First-principles data

compound & space group & system & functional & volume per atom [Å³/atom] & experiment \\
\hline
Ruddlesden-Popper Ba$_{2}$SnO$_{4}$ & I4/mmm, #139 & biaxial ε$_{∥}$ = -1.2%, (001) plane & CHGNet 0.3.0+D3(BJ) (machine-learned potential) & 16.5 & unstrained Ba2SnO4 (I4/mmm): volume 16.17 Å³/atom (diffraction) \\
SnPtSe4 & P-3m1 & - & DFT-LDA & 21.8 & - \\